{"formula": "Y₄Ag₃Hg", "sg": "P4/mmm, tetragonal", "xc": "r2SCAN", "average volume per atom [Å^3/atom]": 24.2}
{"formula": "Xe", "sg": "Im-3m", "xc": "SevenNet-l3i5+D3(BJ) (machine-learned potential)", "average volume per atom [Å^3/atom]": 64.5}
{"formula": "rhombohedral AgBiSe2", "sg": "R-3m", "case": "at 1.5 GPa", "expt.": "AgBiSe2 (R-3m) at ambient pressure: volume = 24.77 Å³/atom (diffraction)", "xc": "MACE-MPA-0 (machine-learned potential)", "average volume per atom [Å^3/atom]": 24.7}
{"formula": "Sr₂LaNbO₆", "sg": "C2/m, monoclinic", "xc": "vdW-DF2", "average volume per atom [Å^3/atom]": 16.1}